Calculated properties

[revPBE] trigonal MgCdZnO₃ [#156]: lowest zone-center optical phonon frequency (negative if imaginary) = 54.80 cm⁻¹
[rSCAN] SnGe [Pmma]: density of states within about 0.4 eV of the Fermi energy = 0.089 states/eV per atom
[MACE-MPA-0 (machine-learned potential)] Cu2AlBC2 [P-6m2] (remark: without LO-TO splitting): highest Γ-point phonon frequency = 967 cm⁻¹
[PBEsol] MoTe₂, freestanding sheet, in-plane uniaxial ε = +0.8%, ⊥ shortest lattice translation: valence band maximum below the vacuum level = 4.9 eV
[PBEsol] rhombohedral AgGaOS [#160]: mean atomic volume = 14 Å³/atom
[WC] trigonal Cd₂MgBr₆ [#164]: formation enthalpy = -1.1 eV per atom
[PBE] ferroselite (FeSe₂): mean atomic volume = 17 Å³/atom [observed: volume = 16.61 Å³/atom (diffraction)]
[r2SCAN+rVV10] orthorhombic BiIr₂NbS₈ [#31] (remark: doubtful: the gap is so narrow that the bands may be crossed or inverted): calculated bandgap energy = 0.1 eV
[GW (G₀W₀@PBE)] AlSb, (001) biaxial strain, ε = -2.4%: calculated minimum vertical band gap = 2.140 eV [observed: unstrained AlSb (zincblende, F-43m): smallest direct gap = 2.22 eV (298 K, electroreflectance)]
[r2SCAN] tetragonal MgWO₄ [#141] (remark: without LO-TO splitting): highest Γ-point phonon frequency = 998 cm⁻¹ [observed: MgWO4 (wolframite, P2/c): highest zone-centre phonon = 916.8 cm⁻¹ (single crystal, Raman scattering)]
[PET-OMat-S (machine-learned potential)] monoclinic HfTi₂VO₈ [#3], uniaxial strain ε = -2% along [010]: strain energy per atom = 2.165 meV/atom, stress along the uniaxial loading direction (positive for tension) = -2.741 GPa
[PBEsol] PtNi2 [Immm], -2% uniaxial strain along [100]: lattice parameter along the a axis = 2.579 angstrom, b-axis lattice constant = 3.602 angstrom, c-axis lattice parameter = 7.749 angstrom, theoretical density = 14.41 g/cm^3, mean nearest-neighbour distance = 2.541 angstrom, smallest first-neighbour distance of platinum = 2.554 angstrom
[HSE06] AgCrP₂Se₆, freestanding sheet: E_vac − E_CBM = 4.2 eV
[HSE06+D3(BJ)] trigonal InGaPSb [#156], pressurized to 6 GPa: calculated bandgap energy = 1.0 eV
[r2SCAN] tetragonal CdF₂ [#136], (001) biaxial strain, ε = +2.4% (remark: doubtful): directional harmonic mean hole mass ⟨1/m_h*⟩⁻¹ = 2.232 mₑ
[PET-OMat-S (machine-learned potential)] Mo2VN3 [Pmn21]: incompressibility = 358 GPa
[PBE] SnPt2SSe5, sheet (remark: doubtful): valence band maximum below the vacuum level = 5.6 eV
[PET-OMat-S (machine-learned potential)] hexagonal TiSiO₄ [#187], uniaxial strain ε = +1% along [11-20]: mean atomic volume = 21 Å³/atom
[MACE-MPA-0 (machine-learned potential)] CoPtB [Ima2]: G_H = 51.90 GPa, VRH Young's modulus = 145.8 GPa, Poisson's ratio (Hill) = 0.405, longitudinal acoustic velocity (polycrystalline average) = 4.841 km/s, v_t (polycrystal) = 1.935 km/s, Debye temperature from elastic constants = 297.3 K
[rSCAN] Ge2ZrTiO6 [Fm-3m] (remark: doubtful): directional harmonic mean hole mass ⟨1/m_h*⟩⁻¹ = 1.562 mₑ
[PBE] CaSnSe2 [R-3m], +2.25% biaxial strain in the (11-20) plane: mean atomic volume = 28 Å³/atom
[PBE] orthorhombic Sr₂RhO₂S₂ [#44], uniaxial strain ε = +0.75% along [001]: mean atomic volume = 19 Å³/atom
[PBEsol] RuIrGeSi [P4mm], +1% biaxial strain in the (001) plane: lowest zone-center optical phonon frequency (negative if imaginary) = 55.34 cm⁻¹
[PET-OMat-S+D3(BJ) (machine-learned potential)] 2H-AlP, uniaxial strain ε = +3% along [1-100]: strain energy per atom = 6.965 meV/atom, stress along the uniaxial loading direction (positive for tension) = 3.775 GPa
[vdW-DF-cx] ScBiFe2O6 [R3], no spin: mean atomic volume = 10 Å³/atom
[PBE+D3(BJ)] rhombohedral Mo₂S₃Se [#160]: formation enthalpy = -0.9 eV per atom
[HSE06@PBE] Cs3ZnCl5 [I4/mcm], on the lattice of Rb3ZnCl5: calculated minimum vertical band gap = 6.059 eV
[HSE06] WMoS₄, freestanding sheet (remark: doubtful: the k-points may have missed a band edge, or a crossing of bands): calculated minimum vertical band gap = 0.278 eV
[PBE] cubic CuRh₂P₂I₂ [#216] (remark: doubtful): density of states within about 0.4 eV of the Fermi energy = 0.547 states/eV per atom
[HSE06@PBE] K2PtCl6-type Rb₂TeCl₆: calculated bandgap energy = 3.3 eV [observed: optical gap = 2.38 eV (300 K, diffuse reflectance)]
[LDA] Ga₂SeTe₂, freestanding sheet, lattice parameters set to Sc₂SeTe₂ values: lowest zone-center optical phonon frequency (negative if imaginary) = -87.28 cm⁻¹
[PET-OMat-S (machine-learned potential)] InGa3Al2N6 [Cm] (remark: without LO-TO splitting): highest Γ-point phonon frequency = 752 cm⁻¹